Y2CrMnO6 (P-6m2, no. 187); MACE-MPA-0 (machine-learned potential); bulk modulus 156 GPa
TaMoO4 (P-421m, no. 113); PET-OMat-S (machine-learned potential) (remark: doubtful: it relaxed to a cell whose proportions differ from the given one's by over 8%); bulk modulus 204 GPa
Cu9In2Sn (P-3m1, no. 164); PET-OMat-S (machine-learned potential); bulk modulus 108 GPa
ZrTa2NbN4 (Cmmm); SevenNet-l3i5 (machine-learned potential); bulk modulus 307 GPa
Ti3Co3Ge2Si (P-62m, no. 189); MACE-MPA-0 (machine-learned potential); bulk modulus 182 GPa
KLuSn2O6 (P4/mmm, no. 123); MACE-MPA-0 (machine-learned potential); bulk modulus 152 GPa
ZrVCN (P4/mmm, no. 123); MACE-MPA-0 (machine-learned potential); bulk modulus 266 GPa
YScN2 (P4/mmm, no. 123); DFT (PBE); bulk modulus 174 GPa
Au3TaS2Te2 (Cmm2, no. 35); MACE-MPA-0 (machine-learned potential); bulk modulus 20 GPa
MnRuGa2 (P4/mmm, no. 123); PET-OMat-S (machine-learned potential); bulk modulus 116 GPa
Cd2STe (P3m1); r2SCAN meta-GGA; bulk modulus 48 GPa
infinite-layer CaCuO2; DFT (PBEsol); bulk modulus 136 GPa; vs observed: bulk modulus 96 GPa
LaAlNb2O8 (C2); MACE-MPA-0+D3(BJ) (machine-learned potential); bulk modulus 95 GPa
Ag; PW91; bulk modulus 93 GPa; vs observed: bulk modulus 100 GPa (approximate value)
YSc4InN6 (Cm, no. 8); r2SCAN meta-GGA; bulk modulus 197 GPa
SnPb3Te4 (Pm-3m, no. 221); DFT (PBEsol); bulk modulus 46 GPa
SnSi3C4 (Amm2, no. 38); DFT (PBEsol); bulk modulus 194 GPa
MgCdGaAl3O8 (R3m, no. 160); MACE-MPA-0 (machine-learned potential); bulk modulus 168 GPa
TaNb3P4 (C2/m); PET-OMat-S (machine-learned potential); bulk modulus 166 GPa
TaNbO4 (P-421m, no. 113); MACE-MPA-0 (machine-learned potential); bulk modulus 249 GPa
AgGaO2 (R-3m, no. 166), cell parameters taken from AgInO2; DFT (PBEsol); bulk modulus 53 GPa; vs observed: AgGaO2 (3-layer polytype, R-3m): bulk modulus 169 GPa (powder, synchrotron XRD to 9.7 GPa)
TaIr3 (Pm-3m, no. 221), cell parameters taken from ZrIr3; revPBE; bulk modulus 256 GPa
Cd2ZnBr6 (P-3m1, no. 164); PET-OMAD-S+D3(BJ) (machine-learned potential); bulk modulus 27 GPa
RuSe2 (Pa-3); r2SCAN+D3(BJ)-ATM; bulk modulus 154 GPa
TiLi2Al (Fm-3m, no. 225); MACE-MPA-0 (machine-learned potential); bulk modulus 53 GPa
Ge; DFT (PBE); bulk modulus 52 GPa; vs observed: bulk modulus 77 GPa (diamond cubic)
PtInAl2 (P-3m1); PET-OMAD-S (machine-learned potential); bulk modulus 78 GPa
TaWMoAl (F-43m); DFT (PBE); bulk modulus 212 GPa
YInGa2O6 (P-3m1, no. 164); r2SCAN meta-GGA; bulk modulus 189 GPa
NbWAl2N4 (P3m1); PET-MAD-S 1.6 (machine-learned potential); bulk modulus 234 GPa
AlPd6Au (P4/mmm, no. 123); SevenNet-0 (machine-learned potential); bulk modulus 152 GPa
Ba2TiPbO6 (Amm2, no. 38); SevenNet-l3i5 (machine-learned potential); bulk modulus 90 GPa